First-principles data

| Compound | Symmetry | System | Theory | Result | observed |
|---|---|---|---|---|---|
| CaTaN2 | R-3m | compare: mixture | PBEsol | V_0 (PBEsol) 11.79 Å³/atom; PBEsol formation enthalpy ΔH_f at 0 K -1.394 eV/atom | formation enthalpy = -643.7 kJ/mol, or -1.668 eV/atom (powder, high-temperature oxide melt drop solution calorimetry) |
| Zr3N | R-3c | compare: mixture | PBEsol | V_0 (PBEsol) 17.66 Å³/atom; PBEsol formation enthalpy ΔH_f at 0 K -1.020 eV/atom | - |
| Pd7Se2 | P21/c | compare: mixture | PBEsol | V_0 (PBEsol) 15.31 Å³/atom; PBEsol formation enthalpy ΔH_f at 0 K -0.181 eV/atom | volume = 15.45 Å³/atom (diffraction) |
| ordered Hf0.5Ti0.5C | R-3m | compare: mixture | PBEsol | V_0 (PBEsol) 11.08 Å³/atom; PBEsol formation enthalpy ΔH_f at 0 K -0.906 eV/atom | - |
| Pb3As2 | R-3m | compare: elements | PBEsol | V_0 (PBEsol) 28.14 Å³/atom; PBEsol formation enthalpy ΔH_f at 0 K -0.014 eV/atom | - |
| CuAsSe | Pnma | compare: mixture | PBEsol | V_0 (PBEsol) 20.99 Å³/atom; PBEsol formation enthalpy ΔH_f at 0 K -0.104 eV/atom | CuAsSe (Pbcn): volume = 21.29 Å³/atom (diffraction) |
| ordered TiGe0.5Si0.5 | P21/m | compare: elements | PBEsol | V_0 (PBEsol) 15.05 Å³/atom; PBEsol formation enthalpy ΔH_f at 0 K -0.762 eV/atom | - |
| FeCuAl | P4/nmm | compare: mixture | PBEsol | V_0 (PBEsol) 11.93 Å³/atom; PBEsol formation enthalpy ΔH_f at 0 K -0.213 eV/atom; largest atomic magnetic moment calculated with the PBEsol functional 1.92 Bohr magnetons | - |
| Sr3Hg3Sn2 | Cmcm | compare: mixture | PBEsol | V_0 (PBEsol) 29.12 Å³/atom; PBEsol formation enthalpy ΔH_f at 0 K -0.614 eV/atom | - |
| Sc2ZrN3 | Immm | compare: elements | PBEsol | V_0 (PBEsol) 11.33 Å³/atom; PBEsol formation enthalpy ΔH_f at 0 K -2.077 eV/atom | - |
| HfTa3Si2 | Fmm2 | compare: mixture | PBEsol | V_0 (PBEsol) 16.31 Å³/atom; PBEsol formation enthalpy ΔH_f at 0 K -0.646 eV/atom | - |
| Ca3Ag5 | P-62m | compare: mixture | PBEsol | V_0 (PBEsol) 23.11 Å³/atom; PBEsol formation enthalpy ΔH_f at 0 K -0.263 eV/atom | - |
| Ta4MoC4 | I4/m | compare: mixture | PBEsol | V_0 (PBEsol) 11.71 Å³/atom; PBEsol formation enthalpy ΔH_f at 0 K -0.627 eV/atom | - |
| MgHf3N4 | Pm-3m | compare: mixture | PBEsol | V_0 (PBEsol) 11.14 Å³/atom; PBEsol formation enthalpy ΔH_f at 0 K -1.762 eV/atom | - |
| Hf3Co2Si3 | Cmcm | compare: mixture | PBEsol | V_0 (PBEsol) 14.76 Å³/atom; PBEsol formation enthalpy ΔH_f at 0 K -0.912 eV/atom; largest atomic magnetic moment calculated with the PBEsol functional 0.00 Bohr magnetons | - |
| ZrMoN | P4/nmm | compare: mixture | PBEsol | V_0 (PBEsol) 13.17 Å³/atom; PBEsol formation enthalpy ΔH_f at 0 K -1.263 eV/atom | - |